First-principles data

NbHf$_2$SiC$_4$ [P3m1], on the lattice of NbTi2SiC4 by DFT (PBEsol) (remark: without LO-TO splitting) → highest zone-center phonon 819 cm-1
GaAl$_2$Sb$_3$ [P3m1], at 8 GPa by DFT (PBEsol) (remark: without LO-TO splitting) → highest zone-center phonon 368 cm-1
PbZn$_4$Se$_5$ [Imm2] by PET-OMat-S+D3(BJ) (machine-learned potential) (remark: without LO-TO splitting) → highest zone-center phonon 225 cm-1
Ba3SrTa2O9 [P-3m1], +1.2% biaxial strain in the (10-10) plane by PET-OMat-S (machine-learned potential) (remark: without LO-TO splitting) → highest zone-center phonon 797 cm-1
TiPd2 [I4/mmm], +2% uniaxial strain along [100] by PET-OMAD-S (machine-learned potential) (remark: without LO-TO splitting) → highest zone-center phonon 210 cm-1
ScPt5Al2 [I4/mmm], on the lattice of YPt5Al2 by DFT (PBEsol) (remark: without LO-TO splitting) → highest zone-center phonon 335 cm-1
Ga4AlSb5 [Imm2] by DFT (r2SCAN) (remark: without LO-TO splitting) → highest zone-center phonon 318 cm-1
La$_3$Bi$_6$SbAs$_2$ [C2/m], -0.5% biaxial strain in the (010) plane by DFT (r2SCAN) (remark: without LO-TO splitting) → highest zone-center phonon 130 cm-1
Cu$_4$In$_3$GaO$_8$ [P$\bar{3}$m1] by DFT (PBEsol) (remark: without LO-TO splitting) → highest zone-center phonon 714 cm-1
AlBN2 [Pmn21] by DFT (r2SCAN) (remark: without LO-TO splitting) → highest zone-center phonon 996 cm-1
KGaSnS$_4$ [I$\bar{4}$], +1.5% biaxial strain in the (001) plane by DFT (r2SCAN) (remark: without LO-TO splitting) → highest zone-center phonon 367 cm-1
In$_5$AlAs$_2$Sb$_4$ [P3m1], +2% biaxial strain in the (0001) plane, other dimensions held by MACE-MPA-0 (machine-learned potential) (remark: without LO-TO splitting) → highest zone-center phonon 291 cm-1
CoV [Pm$\bar{3}$m] by DFT (PBEsol) (remark: without LO-TO splitting) → highest zone-center phonon 204 cm-1
monoclinic In2Sb2SeSTe4 [P2/m], in the Bi2Sb2SeSTe4 lattice by r2SCAN+D3(BJ) (remark: without LO-TO splitting) → highest zone-center phonon 185 cm-1
Sr$_2$CaLaIr [P4/mmm] by HISS (remark: without LO-TO splitting) → highest zone-center phonon 140 cm-1
BaPdSnSi$_2$ [I4mm], +4.5% shear strain between [001] and [110] by hybrid DFT (HSE06) (remark: without LO-TO splitting) → highest zone-center phonon 284 cm-1
AuBr [Cmme] by DFT (LDA) (remark: without LO-TO splitting) → highest zone-center phonon 242 cm-1
SiC [C2/m], -2.4% uniaxial strain along [100] by hybrid DFT (HSE06) (remark: without LO-TO splitting) → highest zone-center phonon 1026 cm-1 [measured: unstrained SiC (3-layer polytype, F-43m): highest zone-centre phonon 795 cm⁻¹ (Raman)]
CaLaAu2As2 [P-3m1] by hybrid DFT (HSE06) (remark: without LO-TO splitting) → highest zone-center phonon 192 cm-1
ZrSc$_7$Bi$_4$ [I$\bar{4}$2m], on the lattice of ZrSc7Sb4 by DFT (r2SCAN) (remark: without LO-TO splitting) → highest zone-center phonon 279 cm-1
ZrBiSe [Immm], on the lattice of ZrSbSe by DFT (LDA) (remark: without LO-TO splitting) → highest zone-center phonon 242 cm-1
Co2Si2Ge [P-3m1] by SevenNet-0 (machine-learned potential) (remark: without LO-TO splitting) → highest zone-center phonon 372 cm-1
SrIrGe$_2$ [R$\bar{3}$m], +2.25% biaxial strain in the (0001) plane, other dimensions held by PET-OMAD-S (machine-learned potential) (remark: without LO-TO splitting) → highest zone-center phonon 173 cm-1
SrPbSeO$_6$ [P312] by PET-OMat-S (machine-learned potential) (remark: without LO-TO splitting) → highest zone-center phonon 622 cm-1
NaLi$_2$S$_9$ [Imm2] by MACE-MPA-0 (machine-learned potential) (remark: doubtful: it relaxed to a cell whose proportions differ from the given one's by over 8%; without LO-TO splitting) → highest zone-center phonon 479 cm-1
Sc6P3TeSe2 [C2/m] by DFT (PBEsol) (remark: without LO-TO splitting) → highest zone-center phonon 373 cm-1
hexagonal WC by rev-vdW-DF2 (remark: without LO-TO splitting) → highest zone-center phonon 614 cm-1
RuPdGa$_2$ [P4/mmm] by DFT (PBEsol) (remark: without LO-TO splitting) → highest zone-center phonon 241 cm-1
CaTi$_2$Pt$_2$ [I4/mmm], on the lattice of CaZr2Pt2 by hybrid DFT (HSE06) (remark: without LO-TO splitting) → highest zone-center phonon 233 cm-1
Pb4CdSTe4 [R-3m], +1% uniaxial strain along [1-100] by DFT (r2SCAN) (remark: without LO-TO splitting) → highest zone-center phonon 187 cm-1
TiMo$_2$Se$_6$ [P3m1], -1.5% biaxial strain in the (0001) plane, other dimensions held by rVV10 (remark: without LO-TO splitting) → highest zone-center phonon 326 cm-1
Mg$_4$La$_2$AlInO$_2$ [I4/mmm] by HISS (remark: without LO-TO splitting) → highest zone-center phonon 452 cm-1